formula & symmetry & system & theory & remark & magnetic moment [μB per atom] & experiment \\
\hline
NiPtCo₆ & P6̄m2, #187 & - & PBEsol & doubtful: the cell isn't fully relaxed & 1.36 & - \\
manganese chloride & P3̄m1, #164 & keeping the TiCl₂ lattice & rVV10 & - & 1.67 & - \\
FeMgO₃ & R3̄, #148 & +1% [0001] uniaxial strain & LDA & - & 0.40 & - \\
VTaO₄ & Pmn2₁, #31 & - & HSEsol & - & 0.33 & - \\
FeAl2O4 & Fd-3m & -1% uniaxial strain along [110] & PBE & - & 0.00 & - \\
La3Mn5HfO14 & P321 & - & r2SCAN & - & 0.87 & - \\
FeNi & R-3m & - & PBEsol & - & 1.59 & Fe0.5Ni0.5 (alloy, Fm-3m): saturation moment per atom = 1.56 μB (single crystal, 300 K, disordered, volume magnetization) \\
LaMnZn2 & P4/mmm & spins ferromagnetic & PBEsol & - & 0.80 & - \\
Mn₂RbO₃ & R3̄m, #166 & - & r2SCAN & - & 1.31 & - \\
Na3CuVO4 & Cmcm & - & PBE+U & - & 0.00 & - \\
L10 FePt & P4/mmm & at 10 GPa & r2SCAN & - & 1.73 & FePt (P4/mmm) at ambient pressure: net moment = 1.7 μB/atom \\
InNi₂ & P6₃/mmc, #194 & keeping the Cu₂In lattice & vdW-DF & - & 0.00 & - \\
Sn₂FeNaO₆ & C2/c, #15 & under biaxial strain of +1.6% in the (001) plane, other dimensions fixed & PBEsol & not the ground state & 0.50 & - \\
ScZr2V & Pmm2 & - & PBEsol & - & 0.25 & - \\
AlFeBi₂O₆ & P4/mmm, #123 & - & PBEsol & doubtful & 0.24 & - \\
Pd₂PtFe₉ & P4/mmm, #123 & +1% (001) biaxial strain & rev-vdW-DF2 & - & 2.09 & - \\
TaMnC₂ & Amm2, #38 & - & PBEsol & - & 0.20 & - \\
rhodochrosite (MnCO3) & R-3c & -1% biaxial strain in the (10-10) plane & LDA+U & - & 0.00 & - \\
MnPbI₄ & R3̄m, #166 & keeping the PbCdI₄ lattice & PBE+D3(BJ) & - & 0.83 & - \\
paramelaconite (Cu₄O₃) & - & -3% (001) biaxial strain & PBE & - & 0.14 & - \\
FeScO3 & R32 & at 4 GPa & r²SCAN+rVV10 & - & 0.00 & - \\
L12 Ni3Mn & Pm-3m & +1% biaxial strain in the (111) plane & PBEsol & - & 1.15 & unstrained Ni3Mn (Cu3Au type, Pm-3m): saturation moment per atom = 1.1 μB (0 K, ordered) \\
Co₂RhRu & P3m1, #156 & -0.75% (0001) biaxial strain & PBEsol & - & 0.75 & - \\
Au₇V & Fm3̄m, #225 & - & PBEsol & - & 0.42 & - \\